{"compound": "BeMg3Hg3Se7", "space_group": "R3m", "system": "on the lattice of BeMg3Hg3S7", "method": "DFT (LDA)", "electron effective mass [m_e]": 0.07}
{"compound": "SnPbSe2", "space_group": "P4/mmm", "method": "r²SCAN+rVV10", "remark": "doubtful: it includes the strain energy of another functional's geometry", "formation energy [eV/atom]": -0.5}
{"compound": "ordered ZrSSe0.25Te0.75", "space_group": "R3m, rhombohedral", "method": "DFT-PBEsol", "formation energy [eV/atom]": -1.2}
{"compound": "Zn2SeTe", "space_group": "P3m1", "method": "SCAN", "hole mass (harmonic mean over directions) [m_e]": 0.259}
{"compound": "ordered W0.5Mo0.5S2", "system": "sheet, under an in-plane biaxial strain of +1.5%", "method": "hybrid DFT (HSE06)", "calculated band gap [eV]": 1.9}
{"compound": "P3Sb", "space_group": "Pm, monoclinic", "method": "DFT (LDA)", "density of states within about 0.2 eV of the Fermi level [states/eV per atom]": 0.184, "shear modulus (Hill average) [GPa]": 30.65, "Young's modulus (Hill average) [GPa]": 77.70, "Poisson's ratio (Hill average)": 0.268, "longitudinal speed of sound in a polycrystal [km/s]": 4.634, "transverse speed of sound in a polycrystal [km/s]": 2.610}
{"compound": "NbAs", "space_group": "I4_1md, tetragonal", "expt.": "bulk modulus = 180 GPa (tetragonal, high-pressure XRD)", "method": "DFT-PBEsol", "bulk modulus [GPa]": 178}
{"compound": "NiCoPBr", "space_group": "P3m1, trigonal", "method": "DFT-PBE", "remark": "doubtful", "density of states within about 0.2 eV of the Fermi level [states/eV per atom]": 0.503, "spin polarisation near the Fermi level [%]": -19.17}
{"compound": "NiHfSi4", "space_group": "P2/c, monoclinic", "system": "at the lattice parameters of TiNiSi4", "method": "DFT (r2SCAN)", "density of states within about 0.4 eV of the Fermi level [states/eV per atom]": 0.311}
{"compound": "ordered GaTe0.75Se0.25", "space_group": "P-3m1, trigonal", "system": "P-3m1 chemical order, 17% hetero-pairs", "method": "r²SCAN+D3(BJ)", "hole mass (harmonic mean over directions) [m_e]": 0.227, "energy relative to the P3m1 order [meV/atom]": 0.294}
{"compound": "ordered Si2.75Ge0.25N4", "space_group": "P1, triclinic", "method": "DFT (r2SCAN)", "remark": "doubtful", "formation energy [eV/atom]": -1.2}
{"compound": "ordered Cd0.375Zn0.625S", "space_group": "P3m1, trigonal", "method": "DFT-PBE", "formation energy [eV/atom]": -0.8}